With optB86b-vdW, we obtain for Cd4SSeTe2 (Pm) (P = 2 GPa) (remark: doubtful: the gap is so narrow that the bands may be crossed or inverted) a theoretical band gap of 0.12 eV.
With HSE06@PBE, we obtain for Na4Au2SbAs (Amm2) (+1.5% biaxial (100) strain at constant perpendicular cell length) a theoretical band gap of 0.76 eV.
Calculations on Si2N2O (Cmc21) with GW (G₀W₀@PBE) yield a theoretical band gap of 7.08 eV.
Calculations on CoNiGeSi (Pmn21) with revTPSS yield a theoretical band gap of 0.00 eV.
With HSE06@PBE, we obtain for Zn3SiO5 (P4/nmm) a theoretical band gap of 3.43 eV.
With SCAN, we obtain for MnFe2 (C2/m) a theoretical band gap of 0.00 eV.
With r²SCANh, we obtain for In2AsSb (P3m1) (remark: doubtful: the k-mesh, or the interpolation on it, may be too coarse) a theoretical band gap of 0.22 eV. In the lab, InAs0.50Sb0.50 (alloy, zinc blende, F-43m) shows a band gap of 0.11 eV (film, 5 K, magneto-infrared transmission).
Calculations on Dy3AlN (Pm-3m) with MS2 yield a theoretical band gap of 0.00 eV.
Calculations on antiperovskite Sr3SnO (Pm-3m) with HSE06 yield a theoretical band gap of 0.00 eV.
With HSE06@PBE, we obtain for In3GaO6 (R3) a theoretical band gap of 2.68 eV.
With r2SCAN, we obtain for BaAl2TiO6 (R32) a theoretical band gap of 1.81 eV.
With GLLB-SC, we obtain for InAlSe2 (Cm) (uniaxially strained by -2% along [100]) a theoretical band gap of 2.23 eV.
Calculations on Cd3BeSe3Te (P3m1) with PBEsol yield a theoretical band gap of 0.79 eV.
Calculations on an ultrathin sheet of TaIrTe4 (both in-plane lattice constants changed by -0.5%) with r2SCAN yield a theoretical band gap of 0.00 eV.
With PBEsol, we obtain for Cu2AgSn (Fm-3m) (cell parameters taken from Cu2NiSn) a theoretical band gap of 0.00 eV.
With PBEsol, we obtain for Sc4Ir7Co (C2/m) (uniaxially strained by +1.6% along [001]) a theoretical band gap of 0.00 eV.
With HSE06, we obtain for Na4SiO4 (P-1) (uniaxially strained by -3% along [010]) a theoretical band gap of 4.84 eV.
Calculations on In2CS (R3m) with PBEsol yield a theoretical band gap of 0.00 eV.
Calculations on Ga3AlN4 (P-43m) (+1% uniaxial strain along [111]) with rSCAN yield a theoretical band gap of 2.74 eV. In the lab, Al0.25Ga0.75N (alloy) shows an optical gap of 4.2 eV (film, nanostructure, 10 K, approximate absorption edge, waveguide layer in GaN quantum dot heterostructure, photoluminescence excitation).
Calculations on wurtzite BP with PBE yield a theoretical band gap of 1.06 eV. When BP (adamantine, F-43m) is measured, the band gap is 2.0 eV (300 K).
Calculations on HfVN2 (P-6m2) (biaxial ε_∥ = -1.2%, (0001) plane) with PW91 yield a theoretical band gap of 0.00 eV.
Calculations on W3MoO12 (Cm) (P = 10 GPa) with HSE06@PBE yield a theoretical band gap of 2.69 eV.
Calculations on an ultrathin sheet of CdMgCl4 (both in-plane lattice constants changed by +0.8%) with PBE+D3(BJ) yield a theoretical band gap of 4.18 eV.
Calculations on Hf2PtS2Se4 (P3m1) with PBE0 yield a theoretical band gap of 1.46 eV.